tetragonal NpSn3 (space group P4/mmm), +0.5% (100) biaxial strain / r2SCAN meta-GGA / magnetic moment: 0.00 μB per atom
Fe4N3 (space group I4/mmm), spins ferromagnetic / DFT (PBEsol) / magnetic moment: 1.09 μB per atom
orthorhombic Nb2MoVS8 (space group Pmm2) / HSE06+D3(BJ) / magnetic moment: 0.22 μB per atom
rhombohedral CsTmS2 (space group R-3m) / r²SCANh / magnetic moment: 0.50 μB per atom
FeIr3 (space group Pm-3m), on the lattice of UIr3 / r²SCAN+SOC / magnetic moment: 1.07 μB per atom
tetragonal Hf5Mn4Cu (space group P4/mmm), -2.4% axial strain in the [110] direction / SOGGA / magnetic moment: 0.20 μB per atom
cubic TiCrIrZn (space group F-43m), -2% axial strain in the [001] direction / optB88-vdW / magnetic moment: 0.73 μB per atom
tetragonal FeGaAl (space group P42/mmc) / LAK (remark: not the ground state) / magnetic moment: 0.54 μB per atom
cubic HfFe2Al (space group Fm-3m), +2% [110] uniaxial strain, lateral dimensions fixed / r2SCAN meta-GGA / magnetic moment: 0.82 μB per atom
trigonal Cu2FeAlO4 (space group P-3m1) / WC / magnetic moment: 0.13 μB per atom
tetragonal Fe5Si7 (space group I4mm), -2% (001) biaxial strain / r2SCAN meta-GGA / magnetic moment: 0.44 μB per atom
tetragonal MnNi12Ag3 (space group P4/mmm) / r2SCAN meta-GGA / magnetic moment: 0.67 μB per atom
tetragonal Ta2Mn3Al (space group P4/mmm), -2.4% (110) biaxial strain / DFT (PBEsol) / magnetic moment: 0.27 μB per atom
tetragonal Fe2PtPdNi4 (space group P4/mmm) / HSE03 / magnetic moment: 1.39 μB per atom
plutonium triiodide, isolated sheet / HSE06 hybrid DFT / magnetic moment: 1.25 μB per atom
rhombohedral CoPd (space group R-3m) / r2SCAN meta-GGA / magnetic moment: 1.11 μB per atom [observed: CoPd (alloy, Fm-3m): saturation moment per atom = 1.165 μB (magnetic induction)]